Simulation summary

## Sn₃Si₄C₅Ge₂ (Cm), (001)-plane biaxial strain: -0.8%
DFT (PBEsol) results
density of states within about 0.4 eV of the Fermi level: 0.176 states/eV per atom
energy relative to the unstrained cell: 1.476 meV/atom
mean in-plane stress, positive in tension: -1.868 GPa

## TaWMo₂Se₈ (P6̄m2)
DFT-LDA results
density of states within about 0.4 eV of the Fermi level: 0.201 states/eV per atom

## InCu₃O₂ (Cmme)
r2SCAN meta-GGA results
density of states within about 0.4 eV of the Fermi level: 0.223 states/eV per atom

## Mg₂LaCo₉ (R3̄m)
LAK results
density of states within about 0.4 eV of the Fermi level: 0.828 states/eV per atom

## CuS2 (Pa-3), -2% uniaxial strain along [111]
r2SCAN meta-GGA results
density of states within about 0.4 eV of the Fermi level: 0.496 states/eV per atom
energy relative to the unstrained cell: 2.720 meV/atom
uniaxial stress, positive in tension: -2.568 GPa

## cobalt antimonate (CoSb₂O₆) (P4₂/mnm)
DFT (PBEsol) results
density of states within about 0.4 eV of the Fermi level: 0.259 states/eV per atom
spin polarisation near the Fermi level: -85.50 %
largest spin moment on one atom: 2.584 μB
expt.: ordered moment = 3.3 μB (powder, for Co, neutron diffraction)

## Co₃NiSi₈ (Pmmm), uniaxially strained by +1% along [001]
PW91 results
density of states within about 0.4 eV of the Fermi level: 0.277 states/eV per atom

## HfZrNbN₃ (P3̄m1), (0001)-plane biaxial strain: -3%
DFT (PBE) results
density of states within about 0.4 eV of the Fermi level: 0.317 states/eV per atom

## tantalum diboride (TaB₂) (P6₃/mmc)
DFT (PBE) results
remark: doubtful
density of states within about 0.4 eV of the Fermi level: 0.095 states/eV per atom

## NaSnS₂ (R3̄m)
DFT (PBEsol) results
density of states within about 0.4 eV of the Fermi level: 0.437 states/eV per atom

## Sr₂ZrRuO₆ (I4/m)
DFT (PBE) results
density of states within about 0.4 eV of the Fermi level: 0.287 states/eV per atom
spin polarisation near the Fermi level: -73.45 %
largest spin moment on one atom: 1.408 μB

## Mo₃Si₅C₈ (P3m1)
DFT-LDA results
density of states within about 0.4 eV of the Fermi level: 0.396 states/eV per atom